We ran DD-r2SCANH on magnesium mercury sulfide (Mg3HgS4) in P-43m, No. 215 (-2.25% uniaxial strain along [001], other dimensions held) and found that its calculated bandgap energy is 3.59 eV.
When Cu2SiS2Se in Imm2, No. 44 is calculated with PBEsol+D3, the calculated bandgap energy is 0.32 eV.
We ran HISS on the In-Al-Bi compound In3AlBi4 in R3m, No. 160 and found that its calculated bandgap energy is 0.00 eV.
When potassium metatantalate in R-3, No. 148 is calculated with DFT-PBEsol, the calculated bandgap energy is 4.51 eV. Experiment gives KTaO3 (Pm-3m) a band gap of 3.6 eV (n-type).
We ran TASK on calcium zirconium nitride (CaZrN2) in R-3m, No. 166 (at 4 GPa) and found that its calculated bandgap energy is 1.27 eV.
When Hf2ZrN in Cmmm is calculated with OFR2, the calculated bandgap energy is 0.00 eV.
We ran hybrid DFT (HSE06) on Y5Mg in P-6m2 and found that its calculated bandgap energy is 0.00 eV.
When Sc3Sb2Te in P-3m1 is calculated with HSE12, the calculated bandgap energy is 0.00 eV.
When strontium cadmium fluoride (SrCd2F6) in P-31m, No. 162 is calculated with GW (G₀W₀@r2SCAN), the calculated bandgap energy is 7.50 eV.
We ran hybrid DFT (HSE06) on yttrium copper telluride (YCuTe2) in P2/m, No. 10 and found that its calculated bandgap energy is 0.79 eV. As measured, YCuTe2 (low-temperature trigonal, P-3m1) has a band gap of 0.6 eV (ceramic).
We ran LAK on Cu2CdSiS2Te2 in Fmm2 and found that its calculated bandgap energy is 0.81 eV.
When cadmium zinc oxide (Cd2Zn3O5) in R3m, No. 160 (on the lattice of Mg2Zn3O5) is calculated with hybrid DFT (HSE06), the calculated bandgap energy is 1.49 eV. In the lab, Cd0.4Zn0.6O (alloy, wurtzite, P63mc) shows an optical gap of 2.95 eV (direct, electrodeposited polycrystalline film, optical transmission).
When alpha-dimagnesium tricarbide is calculated with TASK, the calculated bandgap energy is 2.59 eV.
When the Hf-Zr-Co-Ni compound HfZrCoNi in Amm2, No. 38 (-1% biaxial strain in the (001) plane) is calculated with SCAN+rVV10, the calculated bandgap energy is 0.00 eV.
When FrCs3I4 in Cmmm (on the lattice of FrCs3Br4) is calculated with hybrid DFT (HSE06), the calculated bandgap energy is 5.16 eV.
We ran HISS on Sn4Se3Te in R-3m, No. 166 (+1.5% biaxial strain in the (0001) plane, other dimensions held) and found that its calculated bandgap energy is 0.00 eV.
We ran DFT-PBEsol on calcium lutetium oxide (CaLu2O4) in Fd-3m, No. 227 and found that its calculated bandgap energy is 3.65 eV.
When Hg6S5Se in P31m, No. 157 (on the lattice of Cd6S5Se) is calculated with HSE12, the calculated bandgap energy is 0.73 eV.
When yttrium oxyselenide in P-3m1, No. 164 (+1.2% biaxial strain in the (0001) plane) is calculated with hybrid DFT (HSE06), the calculated bandgap energy is 3.31 eV.
We ran DFT (r2SCAN) on beryllium manganese sulfide (BeMn3S4) in Cm, No. 8 and found that its calculated bandgap energy is 2.19 eV.
We ran hybrid DFT (HSE06) on In7As2Bi5 in R3m, No. 160 (on the lattice of In7As2Sb5) and found that its calculated bandgap energy is 0.00 eV.
When magnesium yttrium sulfide (MgY3S) in Pm-3m, No. 221 is calculated with hybrid DFT (HSE06), the calculated bandgap energy is 0.00 eV.
When MgTl2SiTe4 in I-42m, No. 121 (+3% uniaxial strain along [100]) is calculated with hybrid DFT (HSE06), the calculated bandgap energy is 1.18 eV.
We ran hybrid DFT (HSE06) on Na2HgSe2 in I4/mmm (+1.6% biaxial strain in the (001) plane) and found that its calculated bandgap energy is 2.02 eV.